With r²SCAN, we obtain for monoclinic Na$_2$S$_3$Zr (space group C2/m) a ΔE$_f$ of -1.73 eV atom⁻¹. Calculations on trigonal Ca$_{10}$O$_{24}$P$_6$Se (space group P-3) with r²SCAN yield a net magnetic moment μ of 0.00 Bohr magnetons per atom. With PBEsol, we obtain for tetragonal BiLa$_2$O$_2$ (space group I4/mmm) a ΔE$_f$ of -2.72 eV atom⁻¹. With r²SCAN, we obtain for orthorhombic HfOZr$_2$ (space group Pnna) an incompressibility of 146 GPa. With r²SCAN, we obtain for monoclinic N$_3$PSn (space group P2$_1$) a volume of 13.6 Å^3/atom. With the Boltzmann equation for a metal (r²SCAN, scaled by Ziman's formula, with PBEsol's spin-orbit correction), we obtain for orthorhombic AuGeTe (space group Pmn2$_1$) a phonon-limited resistivity at 77 K from the Ziman formula (r2SCAN, including any spin-orbit correction) of 8.64 μΩ-cm. With r²SCAN, we obtain for orthorhombic B$_6$Mo$_5$ (space group Cmmm) a spread of the SC gap Δ(k) over the FS (r2SCAN, incl. any SOC correction) of 58 %, a clean-limit λ$_L$ (r2SCAN, SOC-corrected where applicable) of 45 nm, an intrinsic coherence length ξ$_0$ (r²SCAN, SOC-corrected where applicable) of 52 nm, a λ⟨ω²⟩ (r2SCAN, with any SOC correction) of 941 meV² and a logarithmic average phonon frequency ω$_{log}$ of 26.4 meV. With r²SCAN, Reuss's bound at 300 K, we obtain for CuInSnSe4 (space group I-4) a r2SCAN-calculated K$_{Reuss}$ at room temperature of 31.6 GPa. With r²SCAN, we obtain for a (107)-oriented tetragonal Ta$_3$W$_4$ surface (space group I4/mmm) a surface energy of 3.15 J/m2. Calculations on ScAlCO (space group P63mc) with r²SCAN yield a shear elastic modulus of 128 GPa and a modulus of elasticity in tension of 312 GPa. Calculations on orthorhombic CsCuO (space group Cmcm) with r²SCAN yield a static k value of 9.7. Calculations on Ac3Fe2O9 (space group P-3m1) with r²SCAN+U yield a volume of 12.9 Å^3/atom. With r²SCANh, we obtain for SrNb2O6 (space group P21/c) a calculated minimum direct band gap of 4.39 eV, a calculated band gap including spin-orbit coupling of 4.39 eV, a ρ of 5.17 g/cm³ and an E$_{hull}$ (compound itself excluded from the hull) of -33 meV/atom. Experiment gives it a band gap of 4.18 eV (powder, UV-vis diffuse reflectance absorption edge) and a density of 5.11 g/cm³ (monoclinic, 298 K). Calculations on monoclinic AsLiO$_3$ (space group C2/c) with r²SCAN yield a shear elastic modulus of 33 GPa and a modulus of elasticity in tension of 83 GPa. Calculations on orthorhombic H$_2$Sr with phonons at Γ and the response to a field (r²SCAN) yield a static dielectric constant used in AMSET of 10.0 and a ħω_po of 117 meV. Calculations on monoclinic CaGa$_6$Te$_{10}$ (space group C2) with r²SCAN+rVV10 yield a volume of 31.9 Å^3/atom.